CuAu-ordered InGaP2 (space group P-4m2) was studied in GGA-PBEsol, where its C33 equals 113.3 GPa, its C44 equals 52.22 GPa, its Poisson's ratio (Voigt–Reuss–Hill average) equals 0.270, its empirically estimated Vickers hardness equals 6.107 GPa, its polycrystalline longitudinal sound velocity equals 5.330 km/s and its aggregate shear-wave velocity V_S equals 2.991 km/s. stishovite (SiO₂) (space group P4₂/mnm) was studied in GGA-PBE, where its C33 equals 691.3 GPa, its C44 equals 229.0 GPa, its Poisson's ratio (Voigt–Reuss–Hill average) equals 0.201, its polycrystalline longitudinal sound velocity equals 11.42 km/s, its aggregate shear-wave velocity V_S equals 6.984 km/s and its Debye temperature from elastic wave velocities equals 1146 K. Experiment gives it a C33 of 776 GPa (stishovite (rutile structure), 298 K), a C44 of 252 GPa (stishovite (rutile structure), 298 K), a Poisson's ratio of 0.217 (single crystal, Hill average of measured single-crystal constants), a longitudinal speed of sound of 11.771 km/s (stishovite, single crystal, 298 K, Hill average from single-crystal constants, Brillouin scattering), a transverse speed of sound of 7.405 km/s (stishovite, single crystal, 298 K, Hill average from single-crystal constants, Brillouin scattering) and a Debye temperature of 1217 K (stishovite, from elastic constants, from room-temperature mean sound velocity). Within PBE+D3(BJ), InBNAs (space group P6̄m2) is found to have a C33 of 23.08 GPa, a C44 of 1.57 GPa and a Poisson's ratio (Voigt–Reuss–Hill average) of 0.328. ordered Sn₀.₂Si₀.₈C (space group I4̄m2) was studied in GGA-PBE, where its C33 equals 332.2 GPa, its C44 equals 188.6 GPa, its Poisson's ratio (Voigt–Reuss–Hill average) equals 0.184, its empirically estimated Vickers hardness equals 23.14 GPa, its polycrystalline longitudinal sound velocity equals 9.723 km/s and its aggregate shear-wave velocity V_S equals 6.048 km/s. Within GGA-PBE, PbCdS₂ (space group R3̄m) is found to have a C33 of 92.64 GPa, a C44 of 25.96 GPa, a Poisson's ratio (Voigt–Reuss–Hill average) of 0.330, a polycrystalline longitudinal sound velocity of 3.732 km/s, an aggregate shear-wave velocity V_S of 1.881 km/s and a Debye temperature from elastic wave velocities of 218.4 K. Within r2SCAN+D3(BJ)-ATM, Ba₂AlSbO₆ (space group P4/mmm) is found to have a C33 of 221.2 GPa, a C44 of 135.1 GPa, a Poisson's ratio (Voigt–Reuss–Hill average) of 0.213, a polycrystalline longitudinal sound velocity of 6.776 km/s, an aggregate shear-wave velocity V_S of 4.092 km/s and a Debye temperature from elastic wave velocities of 576.4 K. Within GGA-PBEsol, ThV₂H₂ (space group P6/mmm) is found to have a C33 of 155.2 GPa, a C44 of 46.34 GPa, a Poisson's ratio (Voigt–Reuss–Hill average) of 0.376, a polycrystalline longitudinal sound velocity of 4.340 km/s, an aggregate shear-wave velocity V_S of 1.932 km/s and a Debye temperature from elastic wave velocities of 281.2 K. tetragonal PbTiO₃ (space group P4mm) was studied in GGA-PBE, where its C33 equals 45.25 GPa, its C44 equals 34.12 GPa, its Poisson's ratio (Voigt–Reuss–Hill average) equals 0.251, its polycrystalline longitudinal sound velocity equals 4.010 km/s, its aggregate shear-wave velocity V_S equals 2.313 km/s and its Debye temperature from elastic wave velocities equals 316.8 K. Measurements on it find a C33 of 66 GPa (tetragonal), a C44 of 65 GPa (perovskite, 300 K, Brillouin scattering), a Poisson's ratio of 0.2 (perovskite, ceramic, approximate) and a Debye temperature of 337 K (polycrystal, calorimetric, specific heat). Within revPBE+D3(BJ), wurtzite AlP is found to have a C33 of 182.0 GPa and a C44 of 35.76 GPa. NaLaS2 (space group R-3m) (at 4.5 GPa) was studied in GGA-PBEsol, where its C33 equals 64.39 GPa and its C44 equals 35.75 GPa. CaTiO₂Se (space group P4/mmm) was studied in GGA-PBE, where its C33 equals 141.6 GPa, its C44 equals 33.35 GPa, its Poisson's ratio (Voigt–Reuss–Hill average) equals 0.252, its polycrystalline longitudinal sound velocity equals 6.814 km/s, its aggregate shear-wave velocity V_S equals 3.923 km/s and its Debye temperature from elastic wave velocities equals 513.0 K. Rb2ThF6 (space group P-62m) was studied in GGA-PBEsol, where its C33 equals 122.0 GPa, its C44 equals 14.07 GPa, its Poisson's ratio (Voigt–Reuss–Hill average) equals 0.314, its polycrystalline longitudinal sound velocity equals 3.561 km/s, its aggregate shear-wave velocity V_S equals 1.853 km/s and its Debye temperature from elastic wave velocities equals 239.6 K.